First-principles data

Sr4Cd3Ga (space group Pmm2) / r2SCAN / Debye characteristic temperature from elastic data 161.8 K
Ni2PdSn2 (space group P3m1), +1.5% biaxial strain in the (0001) plane, other dimensions held / PBEsol / density of electronic states g(E) within roughly 0.2 eV on either side of the Fermi level 0.461 states/eV per atom / E(ε) − E(0) 7.472 meV/atom / mean biaxial stress (tension positive) 4.908 GPa
Ge8SiC7 (space group P3m1), P = 0.5 GPa / LAK / density of electronic states g(E) within roughly 0.4 eV on either side of the Fermi level 0.222 states/eV per atom
CHN5O3 (space group Cc), -0.8% uniaxial strain along [001] / rVV10 (remark: doubtful) / orientationally averaged effective hole mass (harmonic average) 4.290 m_e
Mn2C (space group Pnnm), +1.6% uniaxial strain along [010] / PBEsol+SOC / calculated band gap 0.0 eV
paraelectric BaAl2O4, uniaxial [0001] strain of -1.2% / MS2 / cell volume per atom 15 Å³/atom [measured: unstrained BaAl2O4 (P6322): volume = 14.82 Å³/atom (diffraction)]
Ga5AlN4P2 (space group R3) / PET-OMAD-S (machine-learned potential) / lowest q = 0 optical phonon frequency ν_opt (minus sign if imaginary) 107.2 1/cm
TaCo3Si5 (space group I-4m2) / r2SCAN / heat of formation -0.4 eV atom⁻¹
MgAg2ZrSe4 (space group I-4), on the lattice of MgAg2TiSe4 / HSE06 / calculated band gap 2.6 eV
VWS2Se2 (space group P-3m1) / rVV10 / elastic stiffness c13 12.42 GPa / elastic stiffness c33 57.28 GPa / elastic stiffness c44 11.40 GPa / largest atomic spin magnetic moment 0.767 Bohr magnetons / ν_VRH 0.256
La2WO6 (space group C2/m) / mTASK / electron effective mass m* 2.92 m_e
HfZr2S2Te4 (space group Cm), +2.4% (001) biaxial strain / rev-vdW-DF2 / cell volume per atom 29 Å³/atom
C2H6N4Se2 (space group P21/c), P = 4.5 GPa / rVV10 (remark: doubtful) / orientationally averaged effective hole mass (harmonic average) 1.264 m_e
Hg5SSeTe3 (space group R3m), +0.8% biaxial strain in the (0001) plane / r2SCAN / E(ε) − E(0) 0.930 meV/atom / mean biaxial stress (tension positive) 0.589 GPa
ScVB2O6 (space group R-3) / PET-OMat-S (machine-learned potential) / G_VRH 78.66 GPa / isotropic Young's modulus in the Voigt–Reuss–Hill (VRH) scheme 203.9 GPa / elastic stiffness c11 332.4 GPa / elastic stiffness c12 135.9 GPa / elastic stiffness c13 102.4 GPa / elastic stiffness c33 207.7 GPa
Cu2InAlS2Se2 (space group P1), at 4.5 GPa / HSE06 / longest center-to-vertex distance in the Al coordination polyhedron 2.367 Å / relative volume variation -5.345 %
NiCu4 (space group P42/m) / r2SCAN / density of electronic states g(E) within roughly 0.4 eV on either side of the Fermi level 0.468 states/eV per atom
Sn2Se3 (space group C2/c) / r2SCAN (remark: doubtful: the gap is so narrow that the bands may be inverted) / orientationally averaged effective hole mass (harmonic average) 0.334 m_e
SrLaAsSe (space group C2) / PBEsol / cell volume per atom 29 Å³/atom
MgMn2C (space group R3m) / PBEsol / heat of formation 0.0 eV atom⁻¹
CAl4Cl6O (space group R3m) / rev-vdW-DF2 / cell volume per atom 26 Å³/atom
Ag2HgSiO4 (space group I-4) / HSE06 (remark: doubtful) / calculated smallest direct gap 1.656 eV
TiPt7 (space group I4/mmm) / PBEsol+DMFT / max. long-lived d moment (PM state) 0.045 Bohr magnetons / largest instantaneous d-shell moment m_inst 1.543 Bohr magnetons / quasiparticle mass renormalisation 1.007
MgCdTe2 (space group Amm2) / r2SCAN / calculated smallest direct gap 1.845 eV